Computed values

1. Ta2HfNiO8 (Cmm2): PBE calculated energy band gap 1.60 eV
2. Ru4Mn3CeO12 (Im-3): r2SCAN+U calculated energy band gap 0.00 eV
3. SrMgC2O6 (R-3c): DD-r2SCANH with spin-orbit coupling calculated energy band gap 9.78 eV
4. Si2CN4 (Aea2): DD-r2SCANH calculated energy band gap 7.23 eV
5. FeCu2Na3O6 (C2/m): r2SCAN+U calculated energy band gap 0.56 eV
6. Cr3LiTeO8 (R3m): r2SCAN+U calculated energy band gap 1.19 eV
7. BeLiN (Pnma): HSE06 calculated energy band gap 4.06 eV
8. Fe2CuAgTe4 (I222): r2SCAN calculated energy band gap 0.26 eV
9. SnP2S6 (R3): DD-r2SCANH with spin-orbit coupling calculated energy band gap 2.51 eV; vs observed: band gap = 2.3 eV (layered rhombohedral R3, single crystal, UV-Vis-NIR transmission)
10. RhPSe (P2_13): HSE06 with spin-orbit coupling calculated energy band gap 1.80 eV
11. FeLiF4 (I4_1md): HSE06 calculated energy band gap 5.20 eV
12. HgEuGeSe4 (Ama2): r2SCAN+rVV10 calculated energy band gap 0.15 eV; vs observed: band gap = 1.97 eV (orthorhombic)